Simulation summary

Compound, Symmetry, Case, Method, Remark, Result, lab value
Cu2CdGeSSe3, P1, -, evGW0@r²SCAN, -, computed maximum bandgap in the neighbourhood of the Fermi energy 0.425 eV; computed occupied-unoccupied gap 0.425 eV, -
YCd2SbO6, R3, "Sn-on-Sb substitution (Sn_Sb), site fraction 1/4", HSE06, "doubtful: the run may have ended in a false, metastable or unconverged electronic or spin state", computed maximum bandgap in the neighbourhood of the Fermi energy 3.130 eV; computed occupied-unoccupied gap 0.000 eV, -
InGa4AlSb6, P2, "neutral Sb vacancy defect (Vac_Sb) (next to 4 Ga), 24 atoms per supercell", TM, doubtful, computed maximum bandgap in the neighbourhood of the Fermi energy 0.204 eV, -
InAl7As7Sb, Cm, "neutral As vacancy defect (Vac_As) (site 7 of 7), 48 atoms per supercell", HSE06, -, computed maximum bandgap in the neighbourhood of the Fermi energy 0.718 eV; computed occupied-unoccupied gap 0.000 eV, -
Na2Pd3O4, Immm, "neutral O vacancy defect (Vac_O), 36 atoms per supercell", HSE06, -, computed maximum bandgap in the neighbourhood of the Fermi energy 1.551 eV; computed occupied-unoccupied gap 1.551 eV, -
K2PbSeTe, P-1, "Sn-on-Pb substitution (Sn_Pb), site fraction 1/6", HSE06, -, computed maximum bandgap in the neighbourhood of the Fermi energy 1.511 eV; computed occupied-unoccupied gap 1.511 eV, -
LiScPdSn, F-43m, "Tl-on-Sn substitution (Tl_Sn), site fraction 1/8", r²SCAN-L, doubtful: the cell isn't fully relaxed, computed maximum bandgap in the neighbourhood of the Fermi energy 0.381 eV; computed occupied-unoccupied gap 0.000 eV, -
WMo3Se3Te5, P1, "Sb substituting for Te (site 2 of 5), 1 in 10", r2SCAN, -, computed maximum bandgap in the neighbourhood of the Fermi energy 0.606 eV; computed occupied-unoccupied gap 0.000 eV, -
Ba3SrFe2O9, P-3m1, -, r2SCAN, not the ground state; doubtful, computed maximum bandgap in the neighbourhood of the Fermi energy 0.666 eV; computed occupied-unoccupied gap 0.666 eV, -
NaRhS2, R-3m, "neutral interstitial O atom (O_i), 28 atoms per supercell", AM05, -, computed maximum bandgap in the neighbourhood of the Fermi energy 0.932 eV; computed occupied-unoccupied gap 0.932 eV, -
Cs2NaAsBr6, Fm-3m, "neutral interstitial Br (Br_i), 30 atoms per supercell", HSE06, doubtful, computed maximum bandgap in the neighbourhood of the Fermi energy 1.628 eV, -
Ga2Se3, I41md, -, HSE06, -, computed maximum bandgap in the neighbourhood of the Fermi energy 2.721 eV; computed occupied-unoccupied gap 2.721 eV, Ga2Se3 (phase not stated): band gap = 1.9 eV
MgNb4O10, P1, -, AM05, -, computed maximum bandgap in the neighbourhood of the Fermi energy 2.060 eV; computed occupied-unoccupied gap 0.213 eV, -
Ga4Al3N7, Cm, -, GW (G0W0 from r²SCAN), -, computed maximum bandgap in the neighbourhood of the Fermi energy 4.274 eV; computed occupied-unoccupied gap 4.274 eV, -
HgZnSTe, P-4m2, "Al-on-Hg substitution (Al_Hg), 25% Al-doped", r²SCAN+D4, -, computed maximum bandgap in the neighbourhood of the Fermi energy 0.407 eV; computed occupied-unoccupied gap 0.000 eV, -
In2MnZnF6, Fm-3m, "Fe-on-Mn substitution (Fe_Mn), site fraction 1/4", PBEsol, "doubtful: the run may have ended in a false, metastable or unconverged electronic or spin state", computed maximum bandgap in the neighbourhood of the Fermi energy 1.177 eV; computed occupied-unoccupied gap 0.000 eV, -
LiSbS2, R-3, -, LMBJ, -, computed maximum bandgap in the neighbourhood of the Fermi energy 1.700 eV; computed occupied-unoccupied gap 1.700 eV, -
NiSiO3, C2/c, "neutral Ni vacancy (4-fold site), 40-atom cell", DD-RSH-CAM, -, computed maximum bandgap in the neighbourhood of the Fermi energy 4.811 eV; computed occupied-unoccupied gap 4.811 eV; total spin magnetic moment of the cell 16 μ_B; highest spin magnetic moment among all atomic sites 2.467 μ_B, -
Mg3ZnSn2O8, Imm2, -, r²SCAN+D3(BJ)-ATM, -, computed maximum bandgap in the neighbourhood of the Fermi energy 3.135 eV; computed occupied-unoccupied gap 3.135 eV, -
Se2S, P21, "Cl-on-Se substitution (Cl_Se) (site 2 of 2), site fraction 1/24", HSE06+D3(BJ), -, computed maximum bandgap in the neighbourhood of the Fermi energy 1.270 eV; computed occupied-unoccupied gap 0.946 eV; total spin magnetic moment of the cell 1 μ_B; highest spin magnetic moment among all atomic sites 0.336 μ_B, -
BaW2O6, C2/m, "Mn substituting for W, 1 in 8", r²SCAN+rVV10, -, computed maximum bandgap in the neighbourhood of the Fermi energy 0.932 eV; computed occupied-unoccupied gap 0.932 eV, -
Zn4HfSnO8, P2/m, -, RS-DDH, -, computed maximum bandgap in the neighbourhood of the Fermi energy 4.045 eV; computed occupied-unoccupied gap 4.045 eV, -
chalcopyrite CdSiP2, -, "Pb-on-Cd substitution (Pb_Cd), site fraction 1/10", PBEsol+U, -, computed maximum bandgap in the neighbourhood of the Fermi energy 0.560 eV; computed occupied-unoccupied gap 0.340 eV, undoped CdSiP2 (I-42d): band gap = 2.2 eV
Na2Li2SrP2, R-3m, "Zn-on-Li substitution (Zn_Li), site fraction 1/14", TASK, -, computed maximum bandgap in the neighbourhood of the Fermi energy 2.033 eV; computed occupied-unoccupied gap 0.000 eV, -
CuGaSiO4, I212121, -, RS-DDH, -, computed maximum bandgap in the neighbourhood of the Fermi energy 3.023 eV; computed occupied-unoccupied gap 3.023 eV, -
Al7P3As4, R3m, -, LAK, -, computed maximum bandgap in the neighbourhood of the Fermi energy 2.096 eV; computed occupied-unoccupied gap 2.096 eV, -
KNaTa2O6, Amm2, -, PBEsol, -, computed maximum bandgap in the neighbourhood of the Fermi energy 2.227 eV; computed occupied-unoccupied gap 2.227 eV, -
Ta2O5, Pmmn, "In substituting for Ta, 12.5% In", r²SCAN0, "doubtful: the moment doesn't fit the electron count, so bands are partly filled on this k-mesh", computed maximum bandgap in the neighbourhood of the Fermi energy 3.453 eV; computed occupied-unoccupied gap 0.000 eV; total spin magnetic moment of the cell 0.500 μ_B; highest spin magnetic moment among all atomic sites 0.078 μ_B, "undoped Ta2O5 (Amm2): band gap = 4.0 eV (powder, diffuse reflectance)"
MgMn2Cl6, C2/m, "neutral Cl vacancy defect (Vac_Cl) (next to 1 Mg and 2 Mn), 36 atoms per supercell", HSE06, not the ground state, computed maximum bandgap in the neighbourhood of the Fermi energy 4.114 eV; computed occupied-unoccupied gap 0.237 eV; total spin magnetic moment of the cell 39 μ_B; highest spin magnetic moment among all atomic sites 4.582 μ_B, -
cinnabar (HgS), P3221, "As-on-Hg substitution (As_Hg), 8.33% As-doped", r²SCAN+rVV10, -, computed maximum bandgap in the neighbourhood of the Fermi energy 1.153 eV; computed occupied-unoccupied gap 0.000 eV, "undoped HgS (hexagonal, P3121): band gap = 2.0 eV (300 K)"
alpha-quartz SiO2, -, "Li-on-Si substitution (Li_Si), 16.7% Li-doped", PBE0, "doubtful: the cells may differ in a second way, such as a distortion that only some of them made, so their differences needn't come from the stated change", computed maximum bandgap in the neighbourhood of the Fermi energy 3.754 eV, "undoped SiO2 (α-quartz, P3121): band gap = 8.9 eV"
CsScHgF6, P312, "neutral interstitial O atom (O_i), 27 atoms per supercell", GW (G0W0 from r²SCAN), -, computed maximum bandgap in the neighbourhood of the Fermi energy 6.246 eV; computed occupied-unoccupied gap 6.246 eV, -